According to DFT-PBE, HfTiMo2CN3 in P3m1 (+2.4% uniaxial strain along [1-100]) has an a-axis length of 2.993 angstrom, a c lattice constant of 11.31 angstrom, a density of 9.089 g/cm^3, a mean nearest-neighbour (NN) spacing of 2.190 angstrom, a d<sub>min</sub>(Ti–first shell) of 2.164 angstrom and a maximum distance from Ti to its first-shell neighbors of 2.198 angstrom.

At the DFT-PBE level, NdGeSi in Imma (-1.5% biaxial strain in the (001) plane) shows an a-axis length of 4.074 angstrom, a b-axis length of 4.220 angstrom, a c lattice constant of 15.09 angstrom, a density of 6.273 g/cm^3, a mean nearest-neighbour (NN) spacing of 2.669 angstrom and a d<sub>min</sub>(Si–first shell) of 2.357 angstrom.

According to DFT-PBE, GeSi7C8 in P3m1 has an a-axis length of 3.113 angstrom, a c lattice constant of 20.40 angstrom, a density of 3.543 g/cm^3, a mean nearest-neighbour (NN) spacing of 1.902 angstrom, a d<sub>min</sub>(Si–first shell) of 1.893 angstrom and a maximum distance from Si to its first-shell neighbors of 1.906 angstrom.

At the DFT-PBEsol level, rhombohedral In<sub>2</sub>SbCl in R-3m shows an a-axis length of 4.421 angstrom, a c lattice constant of 20.19 angstrom, a density of 5.638 g/cm^3, a mean nearest-neighbour (NN) spacing of 3.016 angstrom, a d<sub>min</sub>(Sb–first shell) of 2.972 angstrom and a maximum distance from Sb to its first-shell neighbors of 2.972 angstrom.

At the DFT-PBE level, SiO2 in P6422 (+2.4% uniaxial strain along [1-100]) shows an a-axis length of 5.196 angstrom, a c lattice constant of 5.517 angstrom, a density of 2.352 g/cm^3, a mean nearest-neighbour (NN) spacing of 1.625 angstrom, a d<sub>min</sub>(O–first shell) of 1.622 angstrom and a maximum distance from O to its first-shell neighbors of 1.628 angstrom. Experiment gives unstrained SiO2 (β-quartz, P6222) a = 4.999, c = 5.459 Å and a density of 2.53 g/cm³.

According to DFT (r2SCAN), BaHfSi3O9 in P-6c2 has an a-axis length of 6.763 angstrom, a c lattice constant of 10.01 angstrom, a density of 4.556 g/cm^3, a mean nearest-neighbour (NN) spacing of 1.733 angstrom, a d<sub>min</sub>(Ba–first shell) of 2.778 angstrom and a maximum distance from Ba to its first-shell neighbors of 2.778 angstrom. Experiment gives it a = 6.773, c = 10.005 Å (diffraction).

According to DFT-PBEsol, orthorhombic Mo-Ag compound MoAg in Cmmm has an a-axis length of 3.412 angstrom, a b-axis length of 4.009 angstrom, a c lattice constant of 4.605 angstrom, a density of 10.74 g/cm^3 and a mean nearest-neighbour (NN) spacing of 2.632 angstrom.

According to DFT (LDA), monoclinic Zr<sub>5</sub>C<sub>3</sub>Si<sub>2</sub> in C2/m (at 3 GPa) has an a-axis length of 5.649 angstrom, a b-axis length of 3.262 angstrom, a c lattice constant of 16.08 angstrom, a density of 6.189 g/cm^3 and a mean nearest-neighbour (NN) spacing of 2.367 angstrom.

According to DFT-PBEsol, wurtzite ZnS in P6<sub>3</sub>mc has an a-axis length of 3.783 angstrom, a c lattice constant of 6.211 angstrom, a density of 4.203 g/cm^3 and a mean nearest-neighbour (NN) spacing of 2.320 angstrom. When it is measured, a = 3.82, c = 6.25 Å (wurtzite) and the density is 4.09 g/cm³ (wurtzite 2H, X-ray density).

At the r2SCAN+D3(BJ) level, monoclinic ordered SnS<sub>1.5</sub>Se<sub>0.5</sub> in Cm (at 6 GPa) shows an a-axis length of 22.99 angstrom, a b-axis length of 3.628 angstrom, a c lattice constant of 6.277 angstrom, a density of 5.441 g/cm^3, a mean nearest-neighbour (NN) spacing of 2.558 angstrom and a d<sub>min</sub>(Se–first shell) of 2.639 angstrom.

According to DFT-PBE, wurtzite SnC (+0.75% biaxial strain in the (0001) plane) has an a-axis length of 3.617 angstrom, a c lattice constant of 5.866 angstrom, a density of 6.530 g/cm^3, a mean nearest-neighbour (NN) spacing of 2.210 angstrom, a d<sub>min</sub>(C–first shell) of 2.210 angstrom and a maximum distance from C to its first-shell neighbors of 2.211 angstrom.

According to r2SCAN+D3(BJ), monoclinic InSb<sub>3</sub>Te<sub>6</sub> in Cm has an a-axis length of 20.70 angstrom, a b-axis length of 4.280 angstrom, a c lattice constant of 7.366 angstrom, a density of 6.390 g/cm^3, a mean nearest-neighbour (NN) spacing of 2.983 angstrom and a conventional-cell β of 97.31 deg.

According to DFT-PBEsol, rhombohedral bismuth ruthenium iron oxide BiRuFe<sub>2</sub>O<sub>6</sub> in R3 (remark: doubtful) has an a-axis length of 5.285 angstrom, a c lattice constant of 14.01 angstrom, a density of 7.613 g/cm^3, a mean nearest-neighbour (NN) spacing of 1.978 angstrom, a d<sub>min</sub>(Fe–first shell) of 1.921 angstrom and a maximum distance from Fe to its first-shell neighbors of 2.137 angstrom.

At the DFT-PBEsol level, orthorhombic InAlPSb in Pmm2 shows an a-axis length of 4.205 angstrom, a b-axis length of 4.272 angstrom, a c lattice constant of 6.007 angstrom, a density of 4.532 g/cm^3, a mean nearest-neighbour (NN) spacing of 2.522 angstrom and a d<sub>min</sub>(Al–first shell) of 2.437 angstrom.

At the DFT-PBE level, Y4VGa12 in Im-3m shows an a-axis length of 8.660 angstrom.

According to DFT-PBEsol, monoclinic tantalum titanium vanadium carbide Ta<sub>2</sub>TiVC<sub>4</sub> in P2/m (+1% biaxial strain in the (001) plane) has an a-axis length of 5.332 angstrom, a b-axis length of 3.103 angstrom, a c lattice constant of 5.296 angstrom, a density of 10.25 g/cm^3, a mean nearest-neighbour (NN) spacing of 2.159 angstrom and a d<sub>min</sub>(C–first shell) of 2.143 angstrom.

At the DFT-PBEsol level, tetragonal lutetium tantalum oxide LuTaO<sub>4</sub> in P-4m2 shows an a-axis length of 3.538 angstrom, a c lattice constant of 5.297 angstrom, a density of 10.51 g/cm^3, a mean nearest-neighbour (NN) spacing of 2.073 angstrom, a d<sub>min</sub>(Ta–first shell) of 2.008 angstrom and a maximum distance from Ta to its first-shell neighbors of 2.008 angstrom. In the lab, LuTaO4 (phase not stated) shows a density of 9.75 g/cm³.

At the r2SCAN+D3(BJ) level, CuSn2ZnO4 in P4mm (at 2 GPa) shows an a-axis length of 3.792 angstrom, a c lattice constant of 7.568 angstrom, a density of 6.568 g/cm^3, a mean nearest-neighbour (NN) spacing of 2.028 angstrom, a d<sub>min</sub>(O–first shell) of 1.927 angstrom and a maximum distance from O to its first-shell neighbors of 2.179 angstrom.

According to PBE+D3(BJ), rhombohedral BiSb<sub>7</sub>Te<sub>12</sub> in R3m has an a-axis length of 8.573 angstrom, a c lattice constant of 29.86 angstrom, a density of 6.795 g/cm^3, a mean nearest-neighbour (NN) spacing of 3.031 angstrom, a d<sub>min</sub>(Bi–first shell) of 3.080 angstrom and a maximum distance from Bi to its first-shell neighbors of 3.190 angstrom.

According to PBE+U, Mn3TeO6 in R-3 has an a-axis length of 8.984 angstrom and a c lattice constant of 10.85 angstrom. In the lab, it shows a = 8.867, c = 10.673 Å (rhombohedral, ceramic, hexagonal setting, diffraction).

According to DFT-PBEsol, CsRbSn2Cl6 in P4/mmm (at 2 GPa) has an a-axis length of 5.374 angstrom, a c lattice constant of 10.76 angstrom, a density of 3.574 g/cm^3, a mean nearest-neighbour (NN) spacing of 2.904 angstrom, a d<sub>min</sub>(Rb–first shell) of 3.761 angstrom and a maximum distance from Rb to its first-shell neighbors of 3.800 angstrom.

According to DFT-PBE, hexagonal WC has an a-axis length of 2.924 angstrom, a c lattice constant of 2.851 angstrom, a density of 15.41 g/cm^3, a mean nearest-neighbour (NN) spacing of 2.209 angstrom, a d<sub>min</sub>(W–first shell) of 2.209 angstrom and a maximum distance from W to its first-shell neighbors of 2.209 angstrom. When it is measured, a = 2.906, c = 2.837 Å (simple hexagonal, 298 K) and the density is 15.7 g/cm³ (α, hexagonal, 293 K).

According to DFT-PBEsol, orthorhombic B<sub>4</sub>N<sub>3</sub>P in Pmm2 has an a-axis length of 2.714 angstrom, a b-axis length of 5.508 angstrom, a c lattice constant of 3.846 angstrom, a density of 3.357 g/cm^3, a mean nearest-neighbour (NN) spacing of 1.628 angstrom and a d<sub>min</sub>(N–first shell) of 1.567 angstrom.

According to DFT-PBEsol, tetragonal sodium magnesium arsenide NaMgAs in P4/nmm (at 0.5 GPa) has an a-axis length of 4.356 angstrom, a c lattice constant of 7.086 angstrom, a density of 3.018 g/cm^3, a mean nearest-neighbour (NN) spacing of 2.764 angstrom, a d<sub>min</sub>(Na–first shell) of 2.941 angstrom and a maximum distance from Na to its first-shell neighbors of 3.620 angstrom. When NaMgAs (P4/nmm) at ambient pressure is measured, a = 4.422 Å.